With PW91, we obtain for the (11-20) As2CaCd2 surface (P-3m1, no. 164) (t_film = 8.9 Å) a valence band maximum below the vacuum level of 4.31 eV.
Calculations on the (11-20) CGe2Si surface (P3m1, no. 156) (t_film = 3.5 Å) with r2SCAN meta-GGA yield a valence band maximum below the vacuum level of 4.97 eV.
Calculations on the (100) surface of IrSbS (Pmn21) (11.5 Å film) with DFT (PBE) yield an E_vac − EF of 5.02 eV.
With DFT (PBEsol), we obtain for B4CrV (Immm, no. 71) an avg. distance from Cr to its 12 NNs of 2.261 angstrom.
With PET-OMat-S (machine-learned potential), we obtain for Al at the Ge position (Al_Ge) (site 2 of 2) in α-Ge3N4 (1 out of 12) a substitution energy E_sub of -1.54 eV.
With HSE06@PBE, we obtain for the (110) H6LiNaSi surface (F-43m, no. 216) (t_film = 7.5 Å) an electron affinity χ of 2.56 eV.
Calculations on Cr2FeS4 (I41/amd, no. 141) with rev-vdW-DF2 yield a DOS within ~0.4 eV of EF of 0.517 states/eV per atom, a near-EF spin polarization of 75.33 % and a maximum site-projected spin moment of 2.771 Bohr magnetons. Experimentally, Cr2FeS4 (Fd-3m) has an ordered moment of 4.2 μB (powder, for Fe, neutron diffraction).
Calculations on the (110) ordered In0.5Ga0.5N surface (I-42d, no. 122) (t_film = 5.1 Å) with DFT (PBE) yield an average nearest-neighbor distance ⟨dNN⟩ of 1.953 angstrom, a film thickness t from the outermost nuclear positions of 3.735 angstrom and a minimum atomic pair distance r_min of 1.867 angstrom.
Calculations on a neutral Al-on-Sb antisite (site 1 of 4) in Al3AsSb2 (P3m1) (48-atom cell, from the pure elements) with WC (remark: doubtful: it includes the strain energy of another functional's geometry) yield a defect formation enthalpy ΔHf of 2.09 eV.
Calculations on the (11-20) CdMg2O4Zn surface (R3m, no. 160) (t_film = 7.8 Å) with DFT (PBE) yield an electron affinity χ of 4.50 eV.
With PBE0@PBE, we obtain for a free-standing 2D crystal of Ge6STe5 a valence band maximum below the vacuum level of 4.86 eV.
Calculations on CuPt-ordered Al0.5Ga0.5As (R3m, no. 160) with DFT (PBE) yield a theoretical minimum direct band gap of 0.680 eV.
With DFT-LDA, we obtain for neutral antisite S on the Se sublattice (S_Se) in MoS2Se2Ti (P-6m2, no. 187) (24-atom simulation cell, with respect to the elemental phases) (remark: doubtful: it includes the strain energy of another functional's geometry) a defect formation enthalpy ΔHf of -0.53 eV.
With DFT (PBE), we obtain for B at the Ge position (B_Ge) (site 3 of 3) in 6H-CGe (1 out of 18) a lattice parameter along the a axis of 3.233 angstrom, a lattice parameter c of 15.88 angstrom, an average distance from the dopant site to its 4 nearest neighbors of 1.760 angstrom and a volume change per atom of -2.675 %.
With GFN1-xTB (tight binding), we obtain for ordered WSe1.75Te0.25 (Cm, no. 8) a theoretical max. energy gap near EF of 1.032 eV and a theoretical highest occupied to lowest unoccupied eigenvalue gap of 1.032 eV.
Calculations on the (100) surface of rutile VO2 (P42/mnm) (6.8 Å film) with DFT (PBEsol) yield a γ_surf of 0.78 J m-2.
With DFT (PBE), we obtain for As2Cu2Sr (Fmmm, no. 69) a lattice parameter along the a axis of 5.940 angstrom, a unit cell dimension b of 5.956 angstrom, a lattice parameter c of 11.03 angstrom, a ρ_calc of 6.206 g/cm³, an average nearest-neighbor distance ⟨dNN⟩ of 2.651 angstrom and an avg. distance from Cu to its 4 NNs of 2.490 angstrom.
With HSE06@PBE, we obtain for the (010) surface plane of sanmartinite (O4WZn) (t_film = 11.6 Å) an electron affinity χ of 3.70 eV.
Calculations on a neutral interstitial H atom (H_i) in ordered In0.5Ga0.5Sb (P3m1, no. 156) (36-atom simulation cell, with respect to the elemental phases) with PBE+D3 (remark: doubtful: it includes the strain energy of another functional's geometry) yield a defect formation enthalpy ΔHf of 1.20 eV.
With r²SCAN+rVV10, we obtain for Zn4TiSiO8 (F-43m) a mh* (harmonic average over directions) of 1.221 m₀.
With DFT-LDA, we obtain for Sb at the Si position (Sb_Si) in C2SiTi (R3m, no. 160) (1 out of 7) (remark: doubtful) a net spin magnetic moment per cell of 0.000 Bohr magnetons and a maximum site-projected spin moment of 0.000 Bohr magnetons.
Calculations on Y3Lu2AlO9 (P31m) with LDA (VWN) (remark: doubtful) yield a CBM effective mass of 0.45 m₀.
Calculations on a (11-20)-oriented slab of ordered Cd0.5Zn0.5S (~8 Å thick, indexed on the ordered crystal's axes) with DFT (PBE) yield an electron affinity χ of 3.91 eV.
With HSE03, we obtain for a free-standing 2D crystal of S3Se2Sn3Te (remark: doubtful) an electron affinity χ of 5.48 eV.
With MACE-MPA-0 (machine-learned potential), we obtain for Cu4Mn2PtS8Sn (Amm2, no. 38) (remark: doubtful) an excess enthalpy over a mechanical mixture of I-42m Cu2MnSnS4 and I-42m Cu2MnPtS4 of 0.926 meV atom⁻¹.
With HSE06@PBE, we obtain for a free-standing 2D crystal of InSSb3Se2Te3 a theoretical electronic band gap of 0.99 eV.
Calculations on Sb2Ti (I4/mcm, no. 140) with DFT (PBEsol) (remark: doubtful) yield a DOS within ~0.2 eV of EF of 0.285 states/eV per atom.
Calculations on M-type O4TaY with MACE-MPA-0 (machine-learned potential) yield an enthalpy of formation of -3.43 eV/atom. Experimentally, O4TaY (C2/c) has a formation enthalpy of -2067 kJ/mol (powder, 298 K, oxide melt solution calorimetry).
With GFN1-xTB (tight binding), we obtain for Ge at the Si position (Ge_Si) (site 2 of 2) in C6Si5Sn (P31m, no. 157) (1 out of 15) a theoretical max. energy gap near EF of 2.857 eV and a theoretical highest occupied to lowest unoccupied eigenvalue gap of 2.857 eV.
With rev-vdW-DF2, we obtain for the (001) surface of Ni2GeSi (P21/m) (11.3 Å film) a DOS within ~0.2 eV of EF of 0.442 states/eV per atom.
With AM05, we obtain for Hf at the Sc position (Hf_Sc) (site 1 of 3) in AlN6Sc5 (C2/m, no. 12) (1 out of 10) a theoretical highest occupied to lowest unoccupied eigenvalue gap of 0.000 eV.
With HSE06@PBE, we obtain for the (010) O5Ta2 surface (Cmmm, no. 65) (t_film = 6.6 Å) a theoretical electronic band gap of 3.73 eV. In the lab, bulk O5Ta2 (Amm2) shows a band gap of 4.0 eV (powder, diffuse reflectance).